{"formula": "KH", "sg": "#225", "lab value": "volume = 23.15 Å³/atom (diffraction)", "xc": "PBE", "V/N [Å³/atom]": 23.1}
{"formula": "PbSb2O6", "sg": "P-31m", "case": "at 3 GPa", "lab value": "PbSb2O6 (P-31m) at ambient pressure: volume = 14.49 Å³/atom (diffraction)", "xc": "PET-OMat-S (machine-learned potential)", "V/N [Å³/atom]": 14.8}
{"formula": "α-B", "case": "under 5 GPa", "lab value": "B (R-3m) at ambient pressure: volume = 7.32 Å³/atom (diffraction)", "xc": "PBE+D3", "V/N [Å³/atom]": 7.0}
{"formula": "HfZrN2", "sg": "#123", "xc": "PET-OMAD-S (machine-learned potential)", "V/N [Å³/atom]": 11.6}
{"formula": "ZrPtSi", "sg": "#216", "lab value": "ZrPtSi (Pnma): volume = 16.17 Å³/atom (295 K, diffraction)", "xc": "revTPSS", "V/N [Å³/atom]": 18.7}
{"formula": "PtCu2", "sg": "#139", "xc": "PET-OMat-S (machine-learned potential)", "V/N [Å³/atom]": 13.1}
{"formula": "MgGeN2", "sg": "#160", "case": "(0001) plane strained biaxially by +1.5%", "xc": "PET-MAD-S 1.6 (machine-learned potential)", "V/N [Å³/atom]": 12.3}
{"formula": "fluorite-type PtAl2", "sg": "#225", "lab value": "volume = 17.20 Å³/atom (diffraction)", "xc": "PBEsol", "V/N [Å³/atom]": 17.0}
{"formula": "BaCu2Se2", "sg": "#139", "case": "(001) plane strained biaxially by -0.5%", "lab value": "unstrained BaCu2Se2 (I4/mmm): volume = 21.52 Å³/atom (diffraction)", "xc": "r2SCAN", "V/N [Å³/atom]": 21.4}
{"formula": "beta-cristobalite SiO2", "sg": "#122", "case": "under 4 GPa", "lab value": "SiO2 (P3221) at ambient pressure: volume = 12.56 Å³/atom (diffraction)", "xc": "PBEsol", "V/N [Å³/atom]": 13.1}
{"formula": "VMo3N4", "sg": "#187", "xc": "PBEsol", "V/N [Å³/atom]": 9.5}
{"formula": "MgO", "sg": "Fm-3m", "lab value": "volume = 9.35 Å³/atom (300 K, diffraction)", "xc": "PBEsol", "V/N [Å³/atom]": 9.4}